Q: What does HSE06 hybrid DFT give for Fe$_{2}$Ca$_{3}$O$_{5}$I$_{2}$ (I4/mmm)?
A: The magnetic moment per atom is 0.8 μB per atom.

Q: What does r2SCAN+D3(BJ) give for CO$_{2}$-III (Cmce)?
A: The directional harmonic mean hole mass ⟨1/m$_{h}$*⟩⁻¹ is 2.820 mₑ.

Q: What does SCAN give for NiNbTa$_{2}$Zr$_{2}$ (C2/m) (remark: doubtful: the average over energy may be far from the value at the Fermi level itself, and can even change the other way)?
A: The N(E) within ~0.2 eV of E$_{F}$ is 0.924 states/eV per atom.

Q: What does TM give for Al$_{3}$LaMg$_{4}$ (P4/mmm) (-3% biaxial strain in the (100) plane, other dimensions held)?
A: The N(E) within ~0.2 eV of E$_{F}$ is 0.350 states/eV per atom and the mean in-plane normal stress in the tension-positive convention is -4.226 GPa.

Q: What does SCAN+rVV10 give for NbTaCaBaO$_{6}$ (F-43m)?
A: The N(E) within ~0.2 eV of E$_{F}$ is 0.256 states/eV per atom.

Task: estimate the ADP (force field) result for Cu$_{5}$Ta (P4/mmm).
Answer: lowest Γ-point phonon frequency excluding acoustic modes (imaginary reported as negative) 96.76 cm⁻¹

Task: estimate the GGA-PBEsol result for HgMgGe$_{2}$P$_{4}$ (I-4).
Answer: average electron effective mass 0.10 mₑ

Q: What does HSE06 hybrid DFT give for Ag$_{3}$Mn (I4/mmm) (on the lattice of MnPd3)?
A: The magnetic moment per atom is 1.1 μB per atom.

Task: estimate the r2SCAN+D3(BJ) result for C$_{8}$H$_{10}$P$_{2}$ (P2$_{1}$/c).
Answer: cell length a 6.467 Å, b 7.733 Å, c 9.601 Å, mass density 1.270 g/cc, average nearest-neighbor distance 1.175 Å and ∠(a, c) of the conventional cell 113.7 °

Q: What does GGA-PBEsol give for NiFeCo$_{2}$S$_{6}$ (R3) (-0.75% uniaxial strain along [0001])?
A: The average transverse strain is 0.236 %.

Q: What does r2SCAN+D3(BJ) give for Ge2S3Se (Cm)?
A: The directional harmonic mean hole mass ⟨1/m$_{h}$*⟩⁻¹ is 1.797 mₑ.

Q: What does AM05 give for Cr$_{2}$YSi$_{2}$ (I4/mmm)?
A: The N(E) within ~0.2 eV of E$_{F}$ is 0.510 states/eV per atom and the maximum atom-resolved spin moment is 2.147 μ_B.

Task: estimate the GGA-PBEsol result for Mg2V2O7 (P-1) (+1.5% biaxial strain in the (001) plane) (remark: doubtful).
Answer: directional harmonic mean hole mass ⟨1/m$_{h}$*⟩⁻¹ 2.582 mₑ

Task: estimate the rVV10 result for CI$_{2}$Se$_{4}$ (Pna2$_{1}$) (at 4 GPa).
Answer: directional harmonic mean hole mass ⟨1/m$_{h}$*⟩⁻¹ 1.454 mₑ

Task: estimate the GGA-PBEsol result for Sc3Cu2Ag3 (P-62m).
Answer: bulk modulus K 96 GPa

Task: estimate the SevenNet-l3i5 (machine-learned potential) result for Al$_{3}$Ag$_{7}$ (C2/m).
Answer: V/N 17 Å^3/atom

Q: What does rVV10 give for C$_{20}$H$_{16}$Cl$_{4}$Cu$_{4}$As$_{4}$ (P-1)?
A: The lowest Γ-point phonon frequency excluding acoustic modes (imaginary reported as negative) is 27.65 cm⁻¹.

Task: estimate the N12 result for ordered Zr$_{0.25}$Hf$_{0.75}$Se$_{2}$ (R-3m).
Answer: calculated band gap 0.3 eV

Task: estimate the r2SCAN+D3(BJ) result for C$_{3}$H$_{6}$N$_{6}$O$_{5}$ (P2$_{1}$/c) (at 3 GPa).
Answer: lowest Γ-point phonon frequency excluding acoustic modes (imaginary reported as negative) 42.17 cm⁻¹

Q: What does MACE-MPA-0 (machine-learned potential) give for SnGe$_{3}$S$_{2}$Te$_{2}$ (R-3m)?
A: The heat of formation is -0.2 eV atom⁻¹.

When C (R-3m) at ambient pressure is measured, the volume is 8.74 Å³/atom (diffraction).
Q: What does GFN1-xTB (tight binding) give for rhombohedral graphite (C) (R-3m) (at 8 GPa)?
A: The V/N is 7 Å^3/atom.

Q: What does GGA-PBEsol give for ordered Mg$_{0.8}$Hg$_{0.2}$Se (I4/mmm)?
A: The N(E) within ~0.2 eV of E$_{F}$ is 0.088 states/eV per atom.

Task: estimate the r2SCAN meta-GGA result for GaAg3 (P63/mmc).
Answer: N(E) within ~0.2 eV of E$_{F}$ 0.282 states/eV per atom

Task: estimate the WC result for delta′-Ti2N (I41/amd) (+2.4% uniaxial strain along [001], other dimensions held).
Answer: N(E) within ~0.2 eV of E$_{F}$ 0.409 states/eV per atom, strain energy per atom 6.727 meV/atom and longitudinal stress in uniaxial tension (+) or compression (−) 7.117 GPa

Experimentally, GaLiS2 (Pna21) has a volume of 19.90 Å³/atom (diffraction).
Q: What does GGA-PBEsol give for GaLiS$_{2}$ (I-42d)?
A: The V/N is 20 Å^3/atom.

Task: estimate the EAM (force field) result for Pt$_{7}$Ag (R-3m) (at 2.5 GPa).
Answer: V/N 15 Å^3/atom

Task: estimate the rev-vdW-DF2 result for GaCuTe$_{2}$ (Pm) (-0.8% biaxial strain in the (001) plane).
Answer: V/N 26 Å^3/atom

Q: What does GGA-PBEsol give for Sn$_{6}$Cu$_{5}$Au (P-3m1)?
A: The V/N is 19 Å^3/atom.

Q: What does rMS-RPBEl give for CuNpSbO (P4/nmm)?
A: The N(E) within ~0.2 eV of E$_{F}$ is 1.492 states/eV per atom, the spin polarization near the Fermi level is 87.62 % and the maximum atom-resolved spin moment is 3.503 μ_B.

Task: estimate the r2SCAN meta-GGA result for Sn$_{2}$GaAu$_{2}$ (Cmc2$_{1}$) (+2.4% uniaxial strain along [010], other dimensions held).
Answer: average nearest-neighbor distance 2.703 Å, shortest bond length from Ga to its first coordination sphere 2.643 Å and maximum first-shell bond length around gallium 2.781 Å

Task: estimate the PET-OMAD-S (machine-learned potential) result for CdTa$_{8}$ (I4/mmm).
Answer: elastic constant C$_{44}$ 67.23 GPa, Poisson's ratio (Hill) 0.390, polycrystalline P-wave velocity 3.757 km/s, transverse wave speed c$_{T}$ in a polycrystalline solid 1.594 km/s and Debye temperature from elastic wave velocities 205.3 K

Q: What does SCAN+rVV10 give for BiTiF6 (R-3) (+1.5% uniaxial strain along [0001])?
A: The N(E) within ~0.2 eV of E$_{F}$ is 0.646 states/eV per atom, the spin polarization near the Fermi level is 100 % and the maximum atom-resolved spin moment is 0.894 μ_B.